compound, symmetry, case, theory, result, measured
rhombohedral NaInO2, R-3m, +1.6% biaxial strain in the (0001) plane, DFT (PBE), calculated band-gap energy 1.81 eV, "unstrained NaInO2 (rhombohedral delafossite, R-3m): band gap 3.9 eV (powder, diffuse reflectance spectroscopy)"
tetragonal PbSn4Te5, I4/mmm, +1% uniaxial strain along [100], DFT (PBEsol), c-axis lattice parameter 31.59 angstrom; theoretical density 6.909 g/cm³; average nearest-neighbor distance 3.141 angstrom; shortest Sn–X distance (X in the first shell) 3.127 angstrom; longest Sn bond length in the first coordination shell 3.170 angstrom; average Poisson strain -0.305 %, -
hexagonal Zr2As2S, P63/mmc, -, HSE03, calculated band-gap energy 0.00 eV, -
TiNb2CN2, Imm2, -, PET-OMAD-S (machine-learned potential), cell volume per atom 10.3 A^3/atom, -
cubic RbMgF3, -, -, DFT (PBE), frequency of the lowest Γ-point optical mode (negative values denote imaginary frequencies) 137.1 cm-1; direction-averaged optical dielectric constant 2.187; n∞ (orientational average) 1.479; ne − no 0.000, -
orthorhombic SbNbTe4, Cmmm, -, DFT (PBE), density of states N(E) averaged over approximately EF ± 0.2 eV 0.476 states/eV per atom, -
wurtzite AlSb, -, -, HSE06@PBE, calculated smallest direct gap 1.603 eV, "AlSb (F-43m): smallest direct gap 2.22 eV (300 K, optical)"
orthorhombic ZrAlB4, Pmmm, -, DFT (PBEsol), density of states N(E) averaged over approximately EF ± 0.2 eV 0.155 states/eV per atom, -
rhombohedral Sn2Pb3Si3, R3m, -, DFT (PBE), cell volume per atom 32.4 A^3/atom, -
monoclinic NbSb2, C2/m, +0.8% biaxial strain in the (010) plane, r2SCAN meta-GGA, a 10.37 angstrom; cell parameter along the b axis 3.652 angstrom; c-axis lattice parameter 8.464 angstrom; theoretical density 8.056 g/cm³; average nearest-neighbor distance 2.875 angstrom; shortest Sb–X distance (X in the first shell) 2.833 angstrom, "NbSb2 (C2/m): a = 10.237, b = 3.631, c = 8.331 Å (polycrystal, 295 K, X-ray diffraction, on the paper's own axes); unstrained NbSb2 (monoclinic, C2/m): density 8.22 g/cm³"
In3AlN4, P3m1, -, PW91, calculated smallest direct gap 0.319 eV, -
monoclinic Cu2InGaO4, C2/m, at 2.5 GPa, mBJ, electron effective mass m* 0.56 m0, -